Simulation summary

## intermetallic Mn2Rh7Cu19 (space group P4/mmm, #123)
PBE results
formation enthalpy: 0.0 eV/atom

## titanium niobium nitride Ti7NbN8 (space group C2/m, #12), uniaxially strained by +1% along [100]
PET-OMAD-S (machine-learned potential) results
volume: 9 Å³/atom

## MoSiC2 (space group P-4m2), +1% biaxial strain in the (001) plane
AM05 results
density of states within about 0.2 eV of the Fermi energy: 0.660 states/eV per atom
⟨v_F⟩: 3.962 10⁵ m/s
energy relative to the unstrained structure: 2.093 meV atom⁻¹
average in-plane normal stress (+ tensile, − compressive): 2.816 GPa

## yttrium aluminum nitride Y6AlN7 (space group C2/m, #12)
SevenNet-0 (machine-learned potential) results
formation enthalpy: -1.6 eV/atom

## hafnium zirconium selenide HfZrSe4, nanosheet, uniaxially strained in-plane by +2.4%, normal to a shortest lattice vector
MACE-MPA-0+D3(BJ) (machine-learned potential) results
energy relative to the unstrained structure: 4.665 meV atom⁻¹
σ_2D (uniaxial, tensile positive): 1.487 N/m

## ScSb3Se2Te4 (space group R3m, #160)
PBE+D3(BJ) results
formation enthalpy: -0.5 eV/atom

## tungsten molybdenum selenide WMo3Se8 (space group Pmm2, #25)
LDA results
remark: doubtful: it includes the strain energy of another functional's geometry
formation enthalpy: -0.7 eV/atom

## silver sulfide Ag2S (space group Pn-3m, #224)
r2SCAN+D3(BJ) results
hole effective mass (harmonic mean over directions): 0.626 m_e
measured: Ag2S (β): hole mass = 0.23 m_e

## TiAlSrLaO6 (space group F-43m, #216)
PBEsol results
remark: doubtful
hole effective mass (harmonic mean over directions): 1.018 m_e

## Pb4S2SeTe (space group P2/m, #10), biaxially strained by -1.5% in the (001) plane
optB88-vdW results
energy relative to the unstrained structure: 3.031 meV atom⁻¹
average in-plane normal stress (+ tensile, − compressive): -1.105 GPa

## intermetallic La11Ni4In9 (space group Cmmm, #65), applied [001]–[010] shear of +3.38%
AM05 results
density of states within about 0.4 eV of the Fermi energy: 0.736 states/eV per atom

## W2Ti4CN (space group P-3m1, #164)
PBEsol results
remark: doubtful: it includes the strain energy of another functional's geometry
formation enthalpy: -0.6 eV/atom

## tungsten chromium boride WCr2B3 (space group C2/m, #12)
PBE results
density of states within about 0.4 eV of the Fermi energy: 0.616 states/eV per atom

## tantalum niobium phosphide TaNb2P3 (space group Amm2, #38)
RPBE results
calculated bandgap: 0.0 eV

## cesium selenide Cs2Se (space group P6_3/mmc, #194), at a pressure of 1 GPa
r2SCAN results
calculated min. direct gap: 2.656 eV

## GeSe2, sheet
PBE+D3(BJ) results
lowest optical-branch frequency at the BZ center (negative for an imaginary mode): 99.03 cm^-1

## Mo2Se3Te (space group P3m1), P3m1 order with 24% unlike pairs
PBE+D3(BJ) results
volume: 21 Å³/atom

## hafnium chromium nitride Hf3CrN4 (space group Pm-3m, #221)
PBE results
bulk modulus: 252 GPa

## Ga3NPAs (space group P3m1, #156), biaxially strained by -1.2% in the (11-20) plane
PBE results
strain along the (11-20) plane normal: 0.979 %

## intermetallic PdPtNi (space group P3m1, #156)
MACE-MPA-0 (machine-learned potential) results
bulk modulus: 200 GPa

## Al3Ga3As2Sb4 (space group Cm, #8)
PBE results
calculated min. direct gap: 0.427 eV

## indium sodium silver oxide InNa2AgO2 (space group I4mm, #107)
PBE results
formation enthalpy: -0.9 eV/atom

## NbBSn2 (space group R3m, #160)
PET-OMat-S (machine-learned potential) results
formation enthalpy: 0.2 eV/atom

## Hg2SeTe (space group P3m1, #156), uniaxially strained by +3% along [11-20]
r2SCAN results
energy relative to the unstrained structure: 2.887 meV atom⁻¹
uniaxial normal stress (compression negative): 0.948 GPa

## strontium niobium carbide SrNb2C2 (space group P2/m, #10), biaxially strained by +2% in the (010) plane
PBEsol results
calculated bandgap: 0.0 eV

## niobium phosphide NbP (space group P-6m2, #187), biaxially strained by +0.75% in the (0001) plane
PET-MAD-S 1.6 (machine-learned potential) results
volume: 16 Å³/atom

## indium gallium sulfide InGaS2 (space group P-6m2, #187), at a pressure of 1 GPa
PBE+D3(BJ) results
relative change in volume ΔV/V_0: -2.985 %

## WMoAl10 (space group P312), at 4 GPa
LDA results
calculated bandgap: 0.0 eV

## gallium aluminum arsenide GaAl5As6 (space group Pmm2, #25)
LDA results
remark: doubtful
electron effective mass m*: 0.34 m_e

## intermetallic LiPd4Au2Cd (space group Pmmm, #47)
PET-OMat-S (machine-learned potential) results
volume: 16 Å³/atom

## L10 PtFe (space group P4/mmm, #123), biaxially strained by +1.5% in the (001) plane
PBEsol results
density of states within about 0.2 eV of the Fermi energy: 0.683 states/eV per atom
⟨v_F⟩: 4.881 10⁵ m/s
spin polarization near E_F: -40.36 %
maximum local spin moment: 2.897 μ_B
energy relative to the unstrained structure: 6.002 meV atom⁻¹
average in-plane normal stress (+ tensile, − compressive): 4.499 GPa
measured: PtFe (P4/mmm): ordered moment = 2.8 μB (for Fe, by neutron diffraction, on a bulk sample)

## κ-Fe3AlC (space group Pm-3m)
PET-OMat-S (machine-learned potential) results
volume: 10 Å³/atom